{"compound": "mitrofanovite Pt3Te4", "method": "HSE12s", "density of states within about 0.2 eV of the Fermi level [states/eV per atom]": 0.265}
{"compound": "beta-oxygen (O)", "system": "(0001) in-plane biaxial strain of +2%", "method": "rVV10", "net moment [μB/atom]": 1.00}
{"compound": "LuCu2GeP", "space_group": "I4mm, no. 107", "method": "r2SCAN meta-GGA", "density of states within about 0.2 eV of the Fermi level [states/eV per atom]": 0.427}
{"compound": "Hf2FePtSb2", "space_group": "I-42d, no. 122", "method": "r2SCAN meta-GGA", "computed smallest direct gap [eV]": 1.357}
{"compound": "YAu2Al", "space_group": "Fm-3m, no. 225", "method": "DFT (PBEsol)", "energy of formation [eV/atom]": -0.76}
{"compound": "RbMgAuTe2", "space_group": "I-4m2, no. 119", "system": "lattice parameters set to RbMgAgTe2 values", "method": "DD-RSH-CAM", "computed smallest direct gap [eV]": 2.005}
{"compound": "Ba2RuCdN", "space_group": "P4/mmm", "method": "DFT-LDA", "remark": "doubtful: it includes the strain energy of another functional's geometry", "energy of formation [eV/atom]": -0.41}
{"compound": "BaSrSn2Se4", "space_group": "P2/m", "method": "TASK", "mean electron mass [m_e]": 0.29}
{"compound": "NaSeO2F", "space_group": "P21/m, no. 11", "method": "r2SCAN meta-GGA", "mean electron mass [m_e]": 1.68}
{"compound": "Cd3Mg3S4Se2", "space_group": "C2/m", "method": "DFT (PBEsol)", "energy of formation [eV/atom]": -0.94}
{"compound": "TiWPt2Al4", "space_group": "Pmm2, no. 25", "system": "(001) in-plane biaxial strain of -2%", "method": "rMS-RPBEl", "density of states within about 0.2 eV of the Fermi level [states/eV per atom]": 0.496}
{"compound": "ScPdNiGa", "space_group": "F-43m, no. 216", "method": "DFT (PBEsol)", "remark": "without LO-TO splitting", "top optical phonon [cm-1]": 255}
{"compound": "ordered LaTe0.5S0.5", "space_group": "R-3m, no. 166", "method": "PET-OMat-S (machine-learned potential)", "bulk modulus [GPa]": 62}
{"compound": "scheelite-type calcium molybdate", "system": "(001) in-plane biaxial strain of -1%", "expt.": "unstrained CaMoO4 (I41/a): a = 5.23, c = 11.44 Å; unstrained CaMoO4 (powellite, I41/a): density = 4.34 g/cm³", "method": "DFT (PBEsol)", "lattice constant a [Å]": 5.158, "lattice constant c [Å]": 11.40, "density [g/cm³]": 4.381, "mean distance to the nearest neighbour [Å]": 1.886, "shortest distance from O to its first shell of neighbours [Å]": 1.778, "longest distance from O to its first shell of neighbours [Å]": 1.778}
{"compound": "MgAuSb", "space_group": "F-43m, no. 216", "method": "PET-OMAD-S (machine-learned potential)", "lowest optical phonon at the zone centre (negative if imaginary) [cm⁻¹]": 119.9}
{"compound": "La6LuGaO", "space_group": "F-43m", "method": "rMS-RPBEl", "energy of formation [eV/atom]": -0.62}
{"compound": "IrTi7", "space_group": "Fm-3m, no. 225", "method": "DFT (PBEsol)", "volume [Å³/atom]": 16.0}
{"compound": "LiCrTe2", "space_group": "R-3m, no. 166", "expt.": "LiCrTe2 (P-3m1): ordered moment = 2.36 μB (for Cr, 4 K, neutron powder diffraction)", "method": "r2SCAN meta-GGA", "largest spin moment on one atom [μB]": 3.308}
{"compound": "ordered Ba0.5Ca0.5TiO3", "space_group": "Pmm2, no. 25", "system": "(100) in-plane biaxial strain of -1.2%", "method": "evGW@r2SCAN", "computed band gap [eV]": 4.78}
{"compound": "NbPtAl", "space_group": "P-62m, no. 189", "method": "PET-OMAD-S (machine-learned potential)", "shear modulus (Hill average) [GPa]": 66.34, "Young's modulus (Hill average) [GPa]": 178.0, "elastic constant C11 [GPa]": 272.3, "elastic constant C12 [GPa]": 166.7, "elastic constant C13 [GPa]": 147.1, "elastic constant C33 [GPa]": 228.8}
{"compound": "L12 FePd3", "system": "AFM stacking of FM (001) layers", "expt.": "FePd3 (Cu3Au type, Pm-3m): ordered moment = 2.7 μB (for Fe)", "method": "DFT-LDA", "density of states within about 0.4 eV of the Fermi level [states/eV per atom]": 1.130, "largest spin moment on one atom [μB]": 3.247}
{"compound": "Sn4CdTe5", "space_group": "I4, no. 79", "method": "PET-OMAD-S (machine-learned potential)", "volume [Å³/atom]": 30.1}
{"compound": "K3In2Br5", "space_group": "I4/mmm, no. 139", "system": "(100) in-plane biaxial strain of -3.6%", "method": "GW (G0W0 from r2SCAN)", "computed band gap [eV]": 2.65}
{"compound": "Sr3HfSnO7", "space_group": "I4mm, no. 107", "method": "r2SCAN meta-GGA", "hole mass (harmonic mean over directions) [m_e]": 1.380}
{"compound": "Pb2Zn3S5", "space_group": "R3m, no. 160", "system": "at a pressure of 3 GPa", "method": "r2SCAN meta-GGA", "lattice constant a [Å]": 3.828, "lattice constant c [Å]": 55.28, "density [g/cm³]": 5.475, "mean distance to the nearest neighbour [Å]": 2.396}
{"compound": "InGa6N7", "space_group": "R3, no. 146", "method": "HSE06 hybrid DFT", "density [g/cm³]": 6.298, "mean distance to the nearest neighbour [Å]": 1.958, "lattice constant a [Å]": 8.537, "lattice constant c [Å]": 7.911, "mean distance from the N site to its 4 nearest neighbours [Å]": 1.979}
{"compound": "OsS2Br12", "space_group": "C2/m, no. 12", "system": "at a pressure of 1.5 GPa", "method": "DFT-LDA", "net moment [μB/atom]": 0.13}
{"compound": "4H-tin disulfide", "system": "under uniaxial strain of -2% in the [11-20] direction", "expt.": "unstrained SnS2 (4-layer polytype, P63mc): band gap = 2.22 eV (optical absorption)", "method": "DFT-LDA", "computed band gap [eV]": 1.12}
{"compound": "HgTe", "space_group": "P3221", "system": "-2.4% uniaxial strain along [0001]", "expt.": "unstrained HgTe (zincblende, F-43m): density = 8.21 g/cm³", "method": "HSE06 hybrid DFT", "lattice constant a [Å]": 4.764, "lattice constant c [Å]": 10.09, "density [g/cm³]": 8.239, "mean distance to the nearest neighbour [Å]": 2.698, "shortest distance from Hg to its first shell of neighbours [Å]": 2.698, "longest distance from Hg to its first shell of neighbours [Å]": 2.698}
{"compound": "CoAu2Sn4", "space_group": "C2/m", "method": "r2SCAN meta-GGA", "volume [Å³/atom]": 21.6}
{"compound": "MoAg2Co", "space_group": "Cmcm", "method": "DFT-LDA", "density of states within about 0.2 eV of the Fermi level [states/eV per atom]": 1.130}
{"compound": "ordered Hg0.4Cd0.6S0.8Te0.2", "space_group": "R3m, no. 160", "system": "(10-10) in-plane biaxial strain of +1.5%", "method": "Stillinger-Weber (force field)", "volume [Å³/atom]": 26.9}